Calculated properties

Task: estimate the HSE result for CrHf4C2N3 in No. 107 (cell parameters taken from Ti4CrC2N3).
Answer: DOS near EF (about ±0.2 eV) 0.183 states/eV per atom, spin polarisation of the electronic states near the Fermi level 12.35 % and largest local spin magnetic moment μ_spin 2.277 μ_B

Task: estimate the HSE result for In4Ga3AlAs8 in P-4m2 (-1.5% uniaxial strain along [110]).
Answer: calculated energy band gap 0.8 eV

Q: What does rVV10 give for C10H12Br2CuN4O2 in No. 2 (at a pressure of 1 GPa) (remark: without LO-TO splitting)?
A: The top zone-centre optical mode is 3138 1/cm.

Q: What does GGA-PBEsol give for GaNa2H5 in No. 123 (remark: doubtful: the cell is unstable against strain in DFT)?
A: The second-order elastic constant C11 is 48.34 GPa, the second-order elastic constant C12 is 1.16 GPa, the second-order elastic constant C13 is 11.85 GPa, the second-order elastic constant C33 is 85.79 GPa and the second-order elastic constant C44 is 1.08 GPa.

Task: estimate the EV93 result for SnAg2CaSe4 in No. 121 (cell parameters taken from CaAg2SnS4).
Answer: electron band mass 0.26 m0

Q: What does mBEEF give for Tl2Sr2Se5 in No. 46 (remark: doubtful: it includes the strain energy of another functional's geometry)?
A: The formation energy from the elements is -1.0 eV atom⁻¹.

Q: What does GGA-PBEsol give for Sr4Ba2N3H3 in No. 12 (+1.5% equibiaxial strain in (010))?
A: The atomic volume is 20 Å^3/atom.

Task: estimate the HSE result for Bi3KCs in No. 69.
Answer: DOS near EF (about ±0.2 eV) 0.161 states/eV per atom

Task: estimate the WC result for Ba4As2O in No. 107.
Answer: calculated minimum direct band gap 0.512 eV

Q: What does MACE-MPA-0 (machine-learned potential) give for Sc3LaAs4S4 in No. 6?
A: The bulk modulus B is 49 GPa.

Task: estimate the HSE result for ZnPt2 in No. 227.
Answer: formation energy from the elements -0.1 eV atom⁻¹

Task: estimate the GGA-PBEsol result for Ba3As2Sb in No. 189.
Answer: bulk modulus B 35 GPa

Q: What does r²SCAN give for GaPd in No. 221?
A: The DOS near EF (about ±0.2 eV) is 0.325 states/eV per atom and the mean Fermi velocity ⟨vF⟩ is 9.216 10⁵ m/s.

Task: estimate the r²SCAN result for RaN2 in No. 15.
Answer: a-axis lattice constant 7.351 Å, lattice parameter b 4.521 Å, lattice parameter c 7.538 Å, mass density 6.972 g/cm³, average nearest-neighbour interatomic distance 1.733 Å and lattice angle β of the conventional cell 105.0 °

Task: estimate the PET-OMat-S+D3(BJ) (machine-learned potential) result for C4H5BrN2O in No. 2 (at a pressure of 2 GPa).
Answer: atomic volume 10 Å^3/atom
Experiment gives C4H5BrN2O (P-1) at ambient pressure a volume of 11.53 Å³/atom (293 K, diffraction).

Task: estimate the optB88-vdW result for Ru7Ti2 in No. 69 ([001] axis strained uniaxially by +0.5%).
Answer: DOS near EF (about ±0.2 eV) 1.280 states/eV per atom

Task: estimate the PBE0 result for C3H5ClN2Se in P21/c.
Answer: calculated minimum direct band gap 5.962 eV

Task: estimate the PET-MAD-S 1.6 (machine-learned potential) result for Bi2SbAsS6Se2 in P1 (remark: without LO-TO splitting).
Answer: top zone-centre optical mode 419 1/cm

Q: What does MACE-MPA-0 (machine-learned potential) give for Al4CuLaGe2 in No. 166?
A: The bulk modulus B is 80 GPa.

Task: estimate the HSE result for TaLi7O6 in No. 146 (shear strain of +4.5% between the [11-20] and [1-100] directions).
Answer: average nearest-neighbour interatomic distance 1.911 Å, d_min(Ta–first shell) 1.974 Å and longest Ta bond length in the first coordination shell 2.030 Å

Task: estimate the HSE result for Ga3Al5P4As4 in No. 1 (-4.5% strain along [100], no Poisson relaxation).
Answer: calculated energy band gap 0.0 eV

Task: estimate the GGA-PBEsol result for Al5Mn2Sc in No. 139 (-0.8% equibiaxial strain in (001)).
Answer: magnetic moment 0.0 μ_B/atom

Q: What does GFN1-xTB (tight binding) give for BiSe2 (bismuth diselenide) in No. 12 ([010] axis strained uniaxially by -3.6%)?
A: The strain energy per atom is 5.921 meV atom⁻¹ and the uniaxial normal stress (compression negative) is -2.321 GPa.

Q: What does r2SCAN+D3(BJ) give for SnHf2S4Se2 in No. 156 (+1.5% equibiaxial strain in (0001))?
A: The calculated minimum direct band gap is 1.719 eV.